Calculated properties

formula; space group; system; lab value; functional; remark; result
intermetallic NbCo2Al; P4/mmm, No. 123; -; -; LDA; -; atomic volume 12 Å3/atom
antifluorite Rb2Se; Fm-3m; +2.4% biaxial strain in the (001) plane, other dimensions held; -; HSE06@PBE; -; calculated E_g 2.5 eV
vacancy-ordered double perovskite rubidium hexachlorostannate; -; -; volume = 28.94 Å³/atom (diffraction); PBEsol; -; atomic volume 29 Å3/atom
strontium lead selenide (SrPb3Se4); Pm-3m, No. 221; -; -; PBEsol; doubtful; mixing energy relative to SrSe and PbSe in the Fm-3m structure -0.481 meV per atom